TcIn31O31N (Cm); DFT-r2SCAN; shear modulus 28 GPa; elastic modulus 76 GPa
Ni11Mg6CuO18 (P1); r2SCAN+U; shear modulus 112 GPa; elastic modulus 282 GPa
WHfC2 (P63/mmc); DFT-r2SCAN; shear modulus 227 GPa; elastic modulus 549 GPa
V13O31 (P-6); r2SCAN+D4; shear modulus 29 GPa; elastic modulus 73 GPa
CdRb2O2 (Pbcn); DFT-r2SCAN; shear modulus 14 GPa; elastic modulus 38 GPa
Pt8Cu3Ag5 (R-3m); r2SCAN+rVV10; shear modulus 64 GPa; elastic modulus 175 GPa
Cu3Na2RbP2 (R-3m); DFT-r2SCAN; shear modulus 22 GPa; elastic modulus 55 GPa
Nd12Pt7In (I4/mcm); DFT-r2SCAN; shear modulus 22 GPa; elastic modulus 61 GPa
Mg11GdSi12O36 (Pmm2); DFT-r2SCAN; shear modulus 107 GPa; elastic modulus 275 GPa
FeYGe2 (P21/m); DFT-r2SCAN; shear modulus 41 GPa; elastic modulus 107 GPa
NiAlSi (F-43m); DFT-r2SCAN; shear modulus 71 GPa; elastic modulus 185 GPa
SrLi3SiO3N (P-1); DFT-r2SCAN; shear modulus 46 GPa; elastic modulus 116 GPa
Li2Si2O5 (Ccc2); DFT-r2SCAN; shear modulus 53 GPa; elastic modulus 130 GPa [measured: Young's modulus = 122 GPa (polycrystal, 295 K, ultrasonic resonance); Li2Si2O5 (amorphous): shear modulus = 30 GPa]
Ga4ZnNi4Co3 (P3m1); DFT-r2SCAN; shear modulus 62 GPa; elastic modulus 166 GPa
La2GeTe (P42/mmc); r2SCAN+rVV10; shear modulus 34 GPa; elastic modulus 85 GPa
Y3NaSiS7 (P63); DFT-r2SCAN; shear modulus 35 GPa; elastic modulus 89 GPa